Calculated properties

Within vdW-DF-cx, Sr2CoWO6 in Fm-3m is found to have a density of states N(E) averaged over approximately E_F ± 0.2 eV of 0.441 states/eV per atom, a spin polarization near the Fermi level of -98.06 % and a largest on-site spin moment of 2.594 μ_B. Experimentally, Sr2CoWO6 (P21/c) has an ordered moment of 2.35 μB (powder, for Co, 4 K, neutron diffraction).
AuCsSe2Te in C2/c, no. 15 was studied in DFT-PBEsol, where its bulk modulus B equals 17 GPa.
CsRbCd2SbP in P-3m1 was studied in PET-OMat-S (machine-learned potential) (remark: without LO-TO splitting), where its highest Γ-point phonon frequency equals 182 cm^-1.
Within HISS, 1T-ZrSe2 in P-3m1 (at 0.5 GPa) is found to have a calculated band gap of 1.16 eV. In the lab, ZrSe2 (P-3m1) at ambient pressure shows a band gap of 1.18 eV.
Br2Cl4SeTl2 in I4/mmm, no. 139 was studied in DFT-r2SCAN, where its E_f equals -0.77 eV/atom.
Within GW (G0W0@HSE06), Cr3As2O8 in P-1 (remark: not the ground state) is found to have a calculated band gap of 3.94 eV.
Within DFT-HSE06, AuCd2InSe4 in I-42m, no. 121 is found to have a calculated minimum vertical band gap of 0.623 eV.
Within DFT-PBEsol, Hf2Mn3Ta in R-3m, no. 166 is found to have a density of states N(E) averaged over approximately E_F ± 0.2 eV of 0.916 states/eV per atom, a spin polarization near the Fermi level of 34.60 %, a G_VRH of 62.76 GPa, an E_Hill of 169.8 GPa, a C11 of 268.7 GPa and a C12 of 143.9 GPa.
Within DFT-PBEsol, InNiPtRu in F-43m, no. 216 is found to have a magnetic moment of 0.37 μ_B/atom.
Within DFT-PBEsol, Ba4Zr3TiO12 in P4/mmm (at 2 GPa) (remark: doubtful) is found to have a harmonic mean of the directional hole effective masses of 1.376 m_e.
Within HSE03, Ag2Al5Cu2Ni in Cm, no. 8 is found to have an atomic volume of 15.1 A^3/atom.
Cs2F6KMo in Fm-3m, no. 225 was studied in DFT-PBEsol, where its G_VRH equals 16.81 GPa, its E_Hill equals 43.92 GPa, its C11 equals 80.12 GPa, its C12 equals 16.58 GPa, its C44 equals 10.66 GPa and its largest on-site spin moment equals 2.505 μ_B.
CdNTa3 in Cmcm, no. 63 was studied in DFT-PBEsol, where its elastic Debye temperature θ_D equals 332.2 K.
InNiO6Sc2 in R3, no. 146 was studied in CHGNet 0.3.0 (machine-learned potential), where its bulk modulus B equals 100 GPa.
Within MACE-MPA-0 (machine-learned potential), OSc4 in Cmce, no. 64 (+2.4% shear strain between [001] and [010]) is found to have an energy difference ΔE with respect to the unstrained lattice of 1.552 meV per atom and a shear component of the stress tensor of 1.067 GPa.
Within DFT-HSE06, Cr2Pd3Pt5 in Pm (spins ferromagnetic) (remark: doubtful: the cell isn't fully relaxed) is found to have an E_f of -0.23 eV/atom.